BaCo2Ge2(100) surface (I4/mmm), 7.9 Å slab by r2SCAN meta-GGA => density of electronic states g(E) within roughly 0.2 eV on either side of the Fermi level 0.706 states/eV per atom
Fe2Co3Pd3 (P3m1) by HSE06 hybrid DFT => density of electronic states g(E) within roughly 0.4 eV on either side of the Fermi level 0.339 states/eV per atom, spin polarisation of the electronic states near the Fermi level -35.36 %, maximum local spin moment 3.392 Bohr magnetons
Hf2CoCu3Al2 (P3m1), neutral vacant Hf site (VHf) (8-fold site), relative to the pure elements, supercell of 32 atoms by PET-OMat-S (machine-learned potential) => formation enthalpy 3.29 eV
Ca2Co3O8 (C2/m), substitutional N impurity at the O site (NO) (site 1 of 3), 1/16 substitution by r2SCAN+rVV10 => density of electronic states g(E) within roughly 0.4 eV on either side of the Fermi level 0.272 states/eV per atom, spin polarisation of the electronic states near the Fermi level -91.89 %, total spin magnetic moment of the cell 7 Bohr magnetons, maximum local spin moment 0.899 Bohr magnetons
KCl3(001) surface (P-1), 7.6 Å slab by HSE06 hybrid DFT => surface energy 0.02 J/m²
NbSnS3Se (Ima2) by HSE06 hybrid DFT => density of electronic states g(E) within roughly 0.4 eV on either side of the Fermi level 0.289 states/eV per atom
Ag12AlSn3 (P4/mmm), substitutional Au impurity at the Ag site (AuAg) (site 1 of 5), dopant: Au, 8.33% by v2-sregTM (remark: doubtful) => density of electronic states g(E) within roughly 0.4 eV on either side of the Fermi level 0.281 states/eV per atom
MgPb2S2Se (P3m1), (11-20) surface, 4.1 Å film by WC (remark: doubtful: it includes the strain energy of another functional's geometry) => surface energy 0.36 J/m²
Bi2Se2Te (R3m), sheet, 1 monolayer by r2SCAN+D3(BJ) => calculated direct gap E_g,dir 1.544 eV [experiment: bulk Bi2Se2Te (alloy, R-3m): band gap = 0.25 eV (ARPES at 10-80 K)]
Co2Ni3Cu2(100) surface (I4mm), 6.1 Å slab by DFT (PBEsol) => surface energy 2.56 J/m²
Zr4Nb4Ni (I4/mmm) by DFT (PBEsol) => volume 18.5 A^3/atom
Sc6RuCo(100) surface (I4/mmm), 8.9 Å slab by r2SCAN meta-GGA (remark: doubtful) => vacuum work function 3.44 eV
Zr2PS2 (R-3m) by rVV10 => volume 21.3 A^3/atom
MgTi4InN2(11-20) surface (P-6m2), 4.6 Å slab by r2SCAN+D3(BJ)-ATM (remark: doubtful: it includes the strain energy of another functional's geometry) => surface energy 2.14 J/m²
Rb2PdH4 (P4_2/mnm) by r2SCAN meta-GGA => elastic tensor component C44 5.76 GPa, isotropic Poisson ratio (VRH) 0.303, aggregate compressional wave velocity V_P 2.718 km/s, transverse elastic wave velocity in the polycrystal 1.444 km/s, Θ_D (elastic) 174.1 K
beta-AgGaO2(100) surface, 13.6 Å slab by r2SCAN+rVV10 (remark: doubtful: it includes the strain energy of another functional's geometry) => surface energy 1.16 J/m²
PuAl3 (Pm-3m), neutral Al vacancy, 32-atom cell by DFT (PBEsol) => density of electronic states g(E) within roughly 0.4 eV on either side of the Fermi level 1.159 states/eV per atom, total spin magnetic moment of the cell 0.000 Bohr magnetons, maximum local spin moment 4.885 Bohr magnetons
CsPbBr3 (R-3c), Ga substituting for Pb, 1 in 6 by MACE-MPA-0 (machine-learned potential) => energy of substitution 0.93 eV
Pt5Ag3 (C2/m), substitutional Mg impurity at the Ag site (MgAg) (site 1 of 2), 1/9 substitution by rev-vdW-DF2 => density of electronic states g(E) within roughly 0.4 eV on either side of the Fermi level 0.889 states/eV per atom
K2PbSn2Se4(010) surface (C2/m), 8.3 Å slab by r2SCAN meta-GGA => valence band maximum below the vacuum level 4.07 eV
CN(010) surface (Pnnm), 7.9 Å slab by DFT-LDA (remark: doubtful) => vacuum work function 4.58 eV
LaYCu2O2Te2 (P4mm), neutral Cu on the Y site (CuY), 32-site supercell by r2SCAN meta-GGA (remark: doubtful) => total spin magnetic moment of the cell 0.321 Bohr magnetons, maximum local spin moment 0.245 Bohr magnetons
Y3Co2Zn(110) surface (P4/mmm), 9.4 Å slab by DFT (PBEsol) => average nearest-neighbour interatomic distance 2.703 Å, vertical distance between the film's topmost and bottommost nuclei 7.269 Å, separation of the closest pair of atoms 2.552 Å
Zr4GaPN2 (P-6m2) by DFT-LDA => density of electronic states g(E) within roughly 0.4 eV on either side of the Fermi level 0.304 states/eV per atom